Simulation summary

* W6C5 (C2/m): r2SCAN volume 11.0 Å³/atom
* In2GaAs2Sb (Cm, No. 8), +0.8% biaxial strain in the (100) plane: r2SCAN volume 28.9 Å³/atom
* spinel Mg2VO4, no spin: PBEsol volume 10.4 Å³/atom
* lonsdaleite (C) (P63/mmc, No. 194): PBE volume 5.7 Å³/atom; vs experiment: volume 5.56 Å³/atom (diffraction)
* A15 Ta3Au (Pm-3n), -1.5% biaxial strain in the (110) plane: SevenNet-0 (machine-learned potential) volume 17.9 Å³/atom; vs experiment: unstrained Ta3Au (Pm-3n): volume 17.78 Å³/atom (diffraction)
* ordered K0.5Li0.5TaO3 (R32, No. 155), at 8 GPa: SevenNet-0 (machine-learned potential) volume 11.7 Å³/atom
* Ca4PNbS8 (C2/m, No. 12): PBE volume 22.8 Å³/atom
* CoPdTe4 (P2/m, No. 10): PET-OMat-S (machine-learned potential) volume 24.4 Å³/atom
* In4AlP5 (Imm2), -1.6% biaxial strain in the (100) plane: PET-OMat-S (machine-learned potential) volume 24.6 Å³/atom
* CrFe2 (Fmmm, No. 69): PET-OMat-S (machine-learned potential) (remark: not the ground state) volume 11.4 Å³/atom
* LiPtGa2 (Fm-3m, No. 225): SevenNet-0 (machine-learned potential) volume 14.8 Å³/atom; vs experiment: volume 13.87 Å³/atom (diffraction)
* NaLi2CuO2 (I4mm), -3% biaxial strain in the (001) plane: PBEsol volume 11.1 Å³/atom
* Ga2SeS (P63mc), -2% uniaxial strain along [1-100]: PBEsol+D3 volume 22.1 Å³/atom
* ordered In0.6Ga0.4P (R3m, No. 160), -0.75% uniaxial strain along [11-20]: GFN1-xTB (tight binding) volume 24.5 Å³/atom
* rutile GeO2 (P42/mnm, No. 136), -4.5% uniaxial strain along [001]: rigid-ion Morse (force field) volume 9.2 Å³/atom; vs experiment: unstrained GeO2 (P42/mnm): volume 9.21 Å³/atom (diffraction)
* Al2In2BiAs2Sb (Pmm2), -3% uniaxial strain along [010]: r2SCAN volume 29.0 Å³/atom